First-principles data

1. monoclinic ZrNbSi₂ in P2₁/m: r2SCAN mean Nb-site bond distance (CN = 7) 2.701 angstrom
2. trigonal VW₂ in P3̄m1: PET-OMat-S (machine-learned potential) incompressibility 258 GPa
3. SrPbSO6 in P312: BEEF-vdW formation energy per atom -1.32 eV/atom
4. HfNbSn in I4/mmm: r2SCAN+SOC cell volume per atom 20.9 Å^3/atom
5. monoclinic Cu₂ZnIn₂Se₃S₂ in Cm: r2SCAN (remark: doubtful: the gap is so narrow that the bands may be inverted) hole effective mass (harmonic mean over directions) 0.257 m_0
6. tetragonal TiNiCuSi₂ in I4̄m2: MACE-MPA-0 (machine-learned potential) C44 73.56 GPa, Poisson's ratio (Voigt–Reuss–Hill average) 0.315, longitudinal wave velocity of the polycrystalline aggregate 6.451 km/s, polycrystalline transverse sound velocity 3.355 km/s, Debye temperature from elastic wave velocities 471.9 K
7. triclinic CoNbVO₆ in P1: PBEsol+DMFT computed band gap Eg 1.92 eV
8. trigonal ordered Ba₀.₅Ca₀.₅ZnSi in P3̄m1: AM05 formation energy per atom -0.41 eV/atom
9. rhombohedral In₃Al₄P₄As₃ in R3m, pressure: 2 GPa: PBEsol (remark: without LO-TO splitting) top zone-centre optical mode 456 1/cm
10. trigonal Mg₃Cd₃S₄Te₂ in P3m1: PBEsol Debye temperature from elastic wave velocities 215.6 K
11. CsH2N in Cm, +2% biaxial strain in the (100) plane: r2SCAN+D3(BJ) (remark: without LO-TO splitting) top zone-centre optical mode 3433 1/cm
12. orthorhombic Na₃AsS₄ in Pmn2₁: r2SCAN (remark: doubtful) hole effective mass (harmonic mean over directions) 2.634 m_0
13. rhombohedral Al₇As₂Sb₅ in R3m: BEEF-vdW hole effective mass (harmonic mean over directions) 0.228 m_0
14. cubic Ca₃AlN in Pm3̄m, at the lattice parameters of Ca₃GaN: HSE06 lowest optical-branch frequency at the BZ center (negative for an imaginary mode) 159.7 1/cm
15. BaMg2As2O8 in R-3: WC (remark: doubtful: it includes the strain energy of another functional's geometry) formation energy per atom -2.10 eV/atom
16. rhombohedral ordered Mg₀.₅Zn₀.₅O in R3m, uniaxial ε_[112̄0] = -4.5%, ε⊥ = 0: TASK computed minimum direct band gap 3.287 eV; vs measured: Mg0.5Zn0.5O (alloy, P63mc): band gap 4.5 eV (film)
17. cubic Ca₄Ga₆O₁₃ in I4̄3m: TM cell volume per atom 16.0 Å^3/atom
18. monoclinic Ga₂AlTe₃ in C2/m: rVV10 lowest optical-branch frequency at the BZ center (negative for an imaginary mode) 40.06 1/cm
19. monoclinic Ba₂SrMg₂P₄ in C2/m: HSE06 computed minimum direct band gap 0.940 eV
20. NaGeP in R3m: PET-OMAD-S (machine-learned potential) C44 16.10 GPa, Poisson's ratio (Voigt–Reuss–Hill average) 0.228, longitudinal wave velocity of the polycrystalline aggregate 4.762 km/s, polycrystalline transverse sound velocity 2.827 km/s, Debye temperature from elastic wave velocities 335.6 K
21. lithium niobate-type ZnGeO₃: PET-OMAD-S (machine-learned potential) lattice thermal conductivity at 300 K, averaged over x, y and z 9.135 W/m·K, 300 K lattice thermal conductivity (LTC) transverse to the c axis 8.924 W/m·K, lattice thermal conductivity parallel to c (300 K) 9.556 W/m·K, mean phonon thermal conductivity κph at 300 K, excluding phonon-isotope scattering 9.298 W/m·K
22. rhombohedral Ti₃VC₃N in R3m: r2SCAN formation energy per atom -1.18 eV/atom
23. monoclinic GaBiIn₂S₆ in Cm: rVV10 electron effective mass m* 0.62 m_0
24. cubic Cu₃BiS₄ in P4̄3m: SCAN (remark: doubtful: it includes the strain energy of another functional's geometry) formation energy per atom -0.26 eV/atom